Calculated properties

At the r2SCAN level, Sr3In3Si2TaO14 (No. 150) (remark: without LO-TO splitting) shows a highest zone-center phonon of 966 cm-1. According to AM05, Ge2SnTiO6 (No. 123) (remark: without LO-TO splitting) has a highest zone-center phonon of 807 cm-1. According to LDA, Al2CO (P-6m2) (at 6 GPa) (remark: without LO-TO splitting) has a highest zone-center phonon of 800 cm-1. According to r2SCAN, CaCd2As2 (No. 164) (-1.5% biaxial strain in the (0001) plane) (remark: without LO-TO splitting) has a highest zone-center phonon of 193 cm-1. At the PET-OMat-S (machine-learned potential) level, In4NPAs2 (No. 111) (remark: without LO-TO splitting) shows a highest zone-center phonon of 394 cm-1. At the SevenNet-l3i5 (machine-learned potential) level, PtPdGe (No. 189) (remark: without LO-TO splitting) shows a highest zone-center phonon of 221 cm-1. At the PET-OMat-S (machine-learned potential) level, ordered Al0.75Ga0.25N (No. 221) (remark: without LO-TO splitting) shows a highest zone-center phonon of 658 cm-1. According to PET-OMat-S (machine-learned potential), SrScFeMnO6 (No. 146) (remark: without LO-TO splitting) has a highest zone-center phonon of 612 cm-1. According to MACE-MPA-0+D3(BJ) (machine-learned potential), Li8SnO6 (No. 185) (remark: without LO-TO splitting) has a highest zone-center phonon of 656 cm-1. Measurements on ZrGeO4 (I41/a) find a highest zone-centre phonon of 802 cm⁻¹ (powder, Raman spectroscopy). At the PBEsol level, ZrGeO4 (No. 119) (remark: without LO-TO splitting) shows a highest zone-center phonon of 715 cm-1. At the SevenNet-l3i5 (machine-learned potential) level, Hf4VCN4 (No. 160) (remark: without LO-TO splitting) shows a highest zone-center phonon of 618 cm-1. According to RPBE, CoHf2 (No. 225) (remark: without LO-TO splitting) has a highest zone-center phonon of 196 cm-1. Measurements on unstrained TiO2 (anatase, I41/amd) find a highest zone-centre phonon of 639 cm⁻¹ (powder, Raman). According to PBEsol, anatase (TiO2) (+1% uniaxial strain along [110]) (remark: without LO-TO splitting) has a highest zone-center phonon of 619 cm-1. According to GFN1-xTB (tight binding), GeSi7 (Pm) (+1.5% shear strain between [010] and [100]) (remark: without LO-TO splitting) has a highest zone-center phonon of 444 cm-1. According to PBEsol, ordered InP0.4As0.4Sb0.2 (No. 44) (remark: without LO-TO splitting) has a highest zone-center phonon of 300 cm-1. According to r2SCAN, HgPbSSe (No. 25) (remark: without LO-TO splitting) has a highest zone-center phonon of 211 cm-1.